DFT results

PtPdSi2 in Pmn21 by DFT (PBE) -> density of electronic states g(E) within roughly 0.2 eV on either side of the Fermi level 0.242 states/eV per atom
La2O3 (lanthanum oxide) in P-3m1, N incorporated on the O sublattice (6-fold site), under -1% of biaxial strain in the (0001) plane, 1 in 18 by DFT (PBEsol) -> substitutional energy 5.36 eV
ordered InSb0.75As0.25 in I-42m by DFT (PBEsol) -> density of electronic states g(E) within roughly 0.4 eV on either side of the Fermi level 0.425 states/eV per atom
P-gold(I) bromide, sheet, 2 layers by hybrid DFT (HSE06) -> electron affinity 3.35 eV
AuAgAl in R3m, (11-20) surface, 5.9 Å film by DFT (LDA) (remark: doubtful: it includes the strain energy of another functional's geometry) -> surface energy per unit area 1.17 J m⁻²
SnSi5C6 in P3m1, Al incorporated on the Si sublattice (site 1 of 5), 1 in 15 by DFT (PBE) -> cell parameter a 3.181 Å, unit-cell parameter c 15.75 Å, mean dopant–neighbour distance over the 4 closest atoms 2.029 Å, change in average atomic volume 0.754 %
hcp Al in P63/mmc, In substituting for Al, 2.08% In by DFT (PBEsol) (remark: doubtful) -> density of electronic states g(E) within roughly 0.4 eV on either side of the Fermi level 0.396 states/eV per atom
NbC (niobium carbide) in I4/mmm, under +1.6% of biaxial strain in the (001) plane by DFT (PBEsol) -> cell parameter a 3.196 Å, unit-cell parameter c 4.420 Å
MgCr2O4 (magnesium chromite) in Fd-3m by DFT (PBE) (remark: not the ground state) -> maximum local spin moment 2.453 μB; vs expt.: ordered moment 2.63 μB (for Cr, 4.2 K)
ordered Mg0.5Zn0.5O in R3m, neutral O-site vacancy (next to 3 Mg and 1 Zn), 28-atom cell, from the pure elements by DFT (r2SCAN) -> E_f 5.78 eV
AlRe3 in Fm-3m by MS2 -> volume per atom 14.2 A^3/atom
As2Se3 (arsenic triselenide) in C2/m by PBE+D3(BJ) -> cell parameter a 13.20 Å, unit-cell parameter b 3.745 Å, unit-cell parameter c 9.259 Å, ρ 5.642 g/cc, average distance from each atom to its closest neighbor 2.538 Å, lattice parameter β (conventional cell) 96.09 deg; vs expt.: a = 13.37, b = 3.73, c = 9.31 Å (powder, diffraction, on the paper's own axes); As2Se3 (amorphous, glass): density 4.64 g/cm³